First-principles data

Cs₂PtF₆ (cesium hexafluoroplatinate(IV)) [P3̄m1] by r2SCAN shifted to the HSE06 gap => long-wavelength index of refraction 1.60, electronic part of the relative permittivity (εel) 2.57, n(589 nm) 1.62, long-wavelength Δn 0.022, birefringence Δn at 589 nm 0.023, Abbe value 57 [measured: refractive index = 1.568 (powder, at 589 nm, in the basal plane, grain immersion in white light)]
Cl₈Li₃MgTl₃ [R3̄m] by r2SCAN+rVV10 shifted to the HSE06 gap => long-wavelength index of refraction 1.93, electronic part of the relative permittivity (εel) 3.71, n(589 nm) 1.99, long-wavelength Δn 0.087, birefringence Δn at 589 nm 0.093, Abbe value 21
Ba3(BO3)(PO4) [P63mc] by r2SCAN shifted to the HSE06 gap => long-wavelength index of refraction 1.71, electronic part of the relative permittivity (εel) 2.93, n(589 nm) 1.73, long-wavelength Δn 0.015, birefringence Δn at 589 nm 0.016, Abbe value 59
Bi₂Fr₄Hg [R3̄m] by r2SCAN+rVV10 shifted to the HSE06 gap => long-wavelength index of refraction 2.65, electronic part of the relative permittivity (εel) 7.02, n(589 nm) 3.61, long-wavelength Δn 0.583, birefringence Δn at 589 nm 1.980, energy at which direct absorption first reaches 1 per micrometre 1.46 eV
Ba₂Sb₃ [P2₁/c] by r2SCAN+rVV10 shifted to the HSE06 gap => long-wavelength index of refraction 3.92, electronic part of the relative permittivity (εel) 15.3, n(589 nm) 3.61, long-wavelength Δn 0.404, birefringence Δn at 589 nm 0.554, energy at which direct absorption first reaches 1 per micrometre 0.93 eV
K2Pr4O2Cl9 [P21/m] by r2SCAN+rVV10 shifted to the HSE06 gap => long-wavelength index of refraction 2.00, electronic part of the relative permittivity (εel) 3.99, n(589 nm) 2.08, long-wavelength Δn 0.186, birefringence Δn at 589 nm 0.734, energy at which direct absorption first reaches 1 per micrometre 1.15 eV
AgBaLaS₃ [Pnma] by r2SCAN+rVV10 shifted to the HSE06 gap => long-wavelength index of refraction 2.49, electronic part of the relative permittivity (εel) 6.20, n(589 nm) 2.67, long-wavelength Δn 0.025, birefringence Δn at 589 nm 0.013, energy at which direct absorption first reaches 1 per micrometre 2.58 eV
NpO₅U [C2/c] by r2SCAN shifted to the HSE06 gap => long-wavelength index of refraction 2.08, electronic part of the relative permittivity (εel) 4.32, n(589 nm) 2.17, long-wavelength Δn 0.109, birefringence Δn at 589 nm 0.132, energy at which direct absorption first reaches 1 per micrometre 2.57 eV